Computed values

PtTaGe (P4/nmm) was studied in DFT-r2SCAN, where its density of states within about 0.2 eV of the Fermi level equals 0.640 states/eV per atom. Within DFT-PBEsol, Ba2TiZrO6 (P4/mmm) (+2% uniaxial strain along [100], other dimensions held) is found to have an energy relative to the unstrained cell of 4.780 meV/atom and a uniaxial stress, positive in tension of 5.918 GPa. Within GW (G0W0@PBE), CuLaOSe (P4/nmm) is found to have a computed smallest direct gap of 2.276 eV. In the lab, it shows a band gap of 2.8 eV (ZrCuSiAs type). Ni2GeSi (Pmm2) (+2.4% uniaxial strain along [001]) was studied in DFT (LDA), where its density of states within about 0.2 eV of the Fermi level equals 0.320 states/eV per atom and its mean Fermi velocity equals 5.952 10⁵ m/s. VNiAs2 (Pmn21) was studied in LDA (VWN), where its magnetic moment equals 0.00 μB per atom. Ta5HfC6 (P-3m1) was studied in PET-OMAD-S (machine-learned potential), where its volume equals 11.1 Å³ per atom. ZnCdO2 (R3m) was studied in DFT-PBE, where its computed band gap equals 0.00 eV. Within DFT (LDA), ZrC (Fm-3m) (on the lattice of TaC) is found to have a density of states within about 0.2 eV of the Fermi level of 0.137 states/eV per atom. epsilon-InSe (P-6m2) was studied in PBE0, where its computed band gap equals 1.64 eV. When InSe (P-6m2) is measured, the band gap is 1.31 eV (4 K, near-band-edge photoluminescence peak). Al3In2Sc2N7 (Cm) (-2.25% biaxial strain in the (001) plane, other dimensions held) was studied in DFT-PBEsol, where its electron effective mass equals 0.77 electron masses. Within GFN1-xTB (tight binding), SnSi4C5 (R3m) (+1.6% uniaxial strain along [0001]) is found to have a volume of 11.8 Å³ per atom. Al5PAs4 (R3m) was studied in PBEsol+D3(BJ), where its computed smallest direct gap equals 2.097 eV. Li3PS4 (I-42m) (+2% uniaxial strain along [110]) was studied in DFT-PBEsol, where its lowest optical phonon at the zone centre (negative if imaginary) equals 90.68 cm⁻¹. Cs3LuBr6 (Fm-3m) was studied in PBE0@PBE, where its computed smallest direct gap equals 5.966 eV. Within HSE06@PBE, Ga2In4P3As3 (Cm) is found to have a computed smallest direct gap of 0.925 eV. Within SCAN, IrMoTi2 (Fm-3m) is found to have a density of states within about 0.2 eV of the Fermi level of 0.766 states/eV per atom and a mean Fermi velocity of 4.093 10⁵ m/s. Ag was studied in DFT-r2SCAN, where its density equals 10.36 g/cm³, its mean distance to the nearest neighbour equals 2.902 Å, its lattice constant a equals 4.104 Å and its mean distance from the Ag site to its 12 nearest neighbours equals 2.902 Å. When it is measured, the density is 10.5 g/cm³ (pure) and a = 4.086 Å (fcc). Au4OS (P-43m) was studied in DFT-PBE (remark: without LO-TO splitting), where its highest zone-center phonon equals 506 cm⁻¹. CSi2O6 (C2) was studied in SevenNet-l3i5 (machine-learned potential), where its shear modulus (Hill average) equals 60.58 GPa, its Young's modulus (Hill average) equals 142.1 GPa, its Poisson's ratio (Hill average) equals 0.173, its longitudinal speed of sound in a polycrystal equals 7.378 km/s, its transverse speed of sound in a polycrystal equals 4.640 km/s and its elastic Debye temperature equals 688.7 K. Within MACE-MPA-0 (machine-learned potential), SnGeSi2O8 (P321) (P321 order with 0% unlike pairs) is found to have a formation energy of -2.28 eV per atom. Within SevenNet-l3i5 (machine-learned potential), NiPdGe2 (P21/m) is found to have a formation energy of -0.37 eV per atom. Within DFT-PBE, W2CsO6 (Fd-3m) (+3% biaxial strain in the (001) plane) (remark: doubtful: the average over energy may be far from the value at the Fermi level itself, and can even change the other way) is found to have a density of states within about 0.4 eV of the Fermi level of 0.502 states/eV per atom. Within PET-MAD-S 1.6 (machine-learned potential), TiZrHf2N4 (Pmm2) (-2% biaxial strain in the (001) plane) is found to have an energy relative to the unstrained cell of 13.21 meV/atom and a mean in-plane stress, positive in tension of -9.640 GPa. Within PBE+D3(BJ), CP2 (Pa-3) is found to have a density of states within about 0.4 eV of the Fermi level of 0.403 states/eV per atom.